ordered In0.75Ga0.25N (Pm); vdW-DF-cx (remark: doubtful: it includes the strain energy of another functional's geometry); E_f: -0.25 eV/atom
VFe2 (P-3m1); PBEsol; E_f: 0.08 eV/atom
SrPbZrTiO6 (Pm); r2SCAN (remark: doubtful: it includes the strain energy of another functional's geometry); E_f: -3.10 eV/atom
In8P3NAs4 (R3m); r2SCAN; E_f: -0.26 eV/atom
Ge3Si (P63mc); PET-OMat-S (machine-learned potential); E_f: 0.02 eV/atom
CsCl-type ruthenium aluminide; PBEsol; E_f: -0.63 eV/atom [expt.: formation enthalpy -124.1 kJ/mol (powder, direct synthesis calorimetry)]
LiRuGa2 (Fm-3m); PET-OMat-S (machine-learned potential); E_f: -0.34 eV/atom
BaPbSn2O6 (I4mm); revTPSS; E_f: -1.95 eV/atom
ScInO3 (R3c); PBEsol; E_f: -2.62 eV/atom
Sc3InN4 (P2/m); PBE; E_f: -1.33 eV/atom
SrGeN2 (P4/nmm); optB88-vdW; E_f: -0.55 eV/atom
rhombohedral potassium iodate (R3m), initial space group R3; PBEsol+D3(BJ); E_f: -1.06 eV/atom [expt.: KIO3 (P1): formation enthalpy -508.4 kJ/mol, or -1.054 eV/atom (298 K)]